Computed values

Within r2SCAN+rVV10, the (010) surface of ZrTiN (C2/m) (6.3 Å film) is found to have a computed band gap E$_g$ of 0.00 eV.
Within HSE06 hybrid DFT, InGa$_2$B$_2$P$_5$ (R3m) is found to have a computed band gap E$_g$ of 0.77 eV.
Within HSE06 hybrid DFT, the (100) surface of ordered Ta$_{0.875}$Nb$_{0.125}$ (I4/mmm) (4.6 Å film) is found to have a computed band gap E$_g$ of 0.00 eV.
Within HSE06 hybrid DFT, the (10$\bar{1}$0) surface of RhNi$_2$Te$_6$ (P$\bar{3}$1m) (5.8 Å film) is found to have a computed band gap E$_g$ of 0.00 eV.
FeCuAl (P4/nmm) was studied in HSE06 hybrid DFT, where its computed band gap E$_g$ equals 0.00 eV.
Within HSE06 hybrid DFT, CuAgSiSe$_3$ (P1) is found to have a computed band gap E$_g$ of 0.56 eV.
The (11$\bar{2}$0) surface of In$_4$AlP$_4$Sb (Cm) (8.4 Å film) was studied in vdW-DF-cx, where its computed band gap E$_g$ equals 1.15 eV.
The (010) surface of Si (silicon) (C2/m) (7.7 Å film, hydrogen-capped) was studied in HSE06 hybrid DFT, where its computed band gap E$_g$ equals 2.89 eV. Experimentally, bulk Si (diamond cubic, Fd-3m) has a band gap of 1.1 eV.
Within MS1, the (010) surface of SrHOBr (C2/m) (4.2 Å film) is found to have a computed band gap E$_g$ of 4.86 eV.
Within r2SCAN meta-GGA, Bi$_7$SbP$_6$Se$_2$ (Cm) is found to have a computed band gap E$_g$ of 0.00 eV.
Ta$_2$NbWC$_4$ (P4mm) was studied in PBEsol+DMFT, where its computed band gap E$_g$ equals 0.00 eV.
A film, in (110) orientation, of PdAl (about 10 Å thick, with Zn for the outermost Al) was studied in HSE06 hybrid DFT, where its computed band gap E$_g$ equals 0.00 eV.
The (110) surface of Pt$_8$Pd (I4/mmm) (11.7 Å film) was studied in r2SCAN meta-GGA, where its computed band gap E$_g$ equals 0.00 eV.
Within DFT-LDA, Ti$_2$W (I4/mmm) is found to have a computed band gap E$_g$ of 0.00 eV.
Within HSE06 hybrid DFT, a film, in (100) orientation, of TaSiP (about 8 Å thick (on the ordered crystal's own axes)) is found to have a computed band gap E$_g$ of 0.00 eV.
Within HSE12s, BaPdZn$_2$ (R3m) is found to have a computed band gap E$_g$ of 0.00 eV.